Simulation summary

When WSi2 (I4/mmm) is measured, the volume is 13.48 Å³/atom (diffraction). With PET-MAD-S 1.6 (machine-learned potential), we obtain for β-WSi₂ a volume of 13.3 Å³/atom. With PET-OMAD-S+D3(BJ) (machine-learned potential), we obtain for ordered ZnTe₀.₂₅Se₀.₇₅ (P-43m) a volume of 23.0 Å³/atom. Calculations on normal spinel In₂MgO₄ with AM05 yield a volume of 13.2 Å³/atom. Calculations on half-Heusler PdScSb (F-43m) with PET-OMAD-S (machine-learned potential) yield a volume of 20.8 Å³/atom. With MACE-MPA-0 (machine-learned potential), we obtain for Pt₄CoRu₂Ge₂Si₂ (P3m1) a volume of 15.3 Å³/atom. With PBEsol, we obtain for PtSeS (P2₁/c) a volume of 21.6 Å³/atom. With PET-OMat-S (machine-learned potential), we obtain for ordered Zn₀.₇₅Cd₀.₂₅As₂ (C222) a volume of 23.4 Å³/atom. Calculations on Sn₂CuAu (Pnnm) with PBEsol yield a volume of 20.5 Å³/atom. Experimentally, ZrCs2F6 (P-3m1) has a volume of 19.81 Å³/atom (diffraction). With SevenNet-0+D3(BJ) (machine-learned potential), we obtain for ZrCs₂F₆ (P-3m1) a volume of 20.1 Å³/atom. With r2SCAN+D3(BJ), we obtain for ReMo₂NbS₈ (Pmm2) a volume of 17.9 Å³/atom. In experiments on HfCl4 (P2/c), the volume is 27.35 Å³/atom (diffraction). Calculations on HfCl₄ (P2/c) with PBE+D3(BJ) yield a volume of 27.3 Å³/atom. With r2SCAN, we obtain for RbKS3 (Cmc21) a volume of 28.8 Å³/atom. With Stillinger-Weber (force field), we obtain for CdZn4Se5 (R3m) a volume of 23.7 Å³/atom. With r2SCAN, we obtain for MnCdV2O7 (C2) a volume of 13.2 Å³/atom. Calculations on KCsH₂F₄ (I422) with RPBE yield a volume of 19.1 Å³/atom. With PET-OMAD-S (machine-learned potential), we obtain for CSi₃ (Cm) a volume of 14.5 Å³/atom. Calculations on ordered W₀.₂Mo₀.₈ (Fmmm) with LDA yield a volume of 15.2 Å³/atom. Calculations on Cd2HfTiO6 (R3) with PBE yield a volume of 12.3 Å³/atom. With PBE, we obtain for SnZrSe₄ (Imma) a volume of 27.7 Å³/atom. With PET-OMat-S (machine-learned potential), we obtain for ordered Cd₀.₅Hg₀.₅S (Cm) a volume of 26.6 Å³/atom. Calculations on MoWS₂Se₂ (Pm) with PBE+D3(BJ) yield a volume of 18.6 Å³/atom. Calculations on ordered NiGe₀.₅Si₀.₅ (P2₁) with MACE-MPA-0 (machine-learned potential) yield a volume of 12.1 Å³/atom. With rVV10, we obtain for SnScGeSbSe₅ (P3m1) a volume of 26.2 Å³/atom. Calculations on ordered InSb₀.₅As₀.₅ (P-4m2) with PBE yield a volume of 33.0 Å³/atom. In experiments on TaS2 (P63/mmc), the volume is 19.18 Å³/atom (diffraction). With PBE+D3(BJ), we obtain for 2H-TaS₂ a volume of 18.9 Å³/atom. Calculations on LaOBiS₂ (P4/nmm) with PBE+D3 yield a volume of 23.0 Å³/atom. Calculations on ordered Hf₀.₅Zr₀.₅O₂ (P2₁/m) with PET-MAD-S 1.6 (machine-learned potential) yield a volume of 11.2 Å³/atom. In the lab, HfO2 (P21/c) shows a volume of 11.53 Å³/atom (diffraction). With PBEsol, we obtain for baddeleyite-type HfO₂ a volume of 11.3 Å³/atom. Experiment gives MgTe (P63mc) a volume of 33.00 Å³/atom (diffraction). With PBE, we obtain for wurtzite MgTe a volume of 35.1 Å³/atom. As measured, InAgS2 (R-3m) has a volume of 19.76 Å³/atom (diffraction). Calculations on InAgS₂ (C2/m) with LDA yield a volume of 18.7 Å³/atom. Calculations on cubic GaSb with PET-OMat-S (machine-learned potential) yield a volume of 30.0 Å³/atom. With PBE, we obtain for V4Co4SnSi3 (P-43m) a volume of 14.0 Å³/atom.